Computed values

wurtzite GaP (P63mc), -1.5% biaxial strain in the (10-10) plane; PET-OMat-S (machine-learned potential); volume 20.5 Å³/atom [experiment: unstrained GaP (F-43m): volume 20.24 Å³/atom (diffraction)]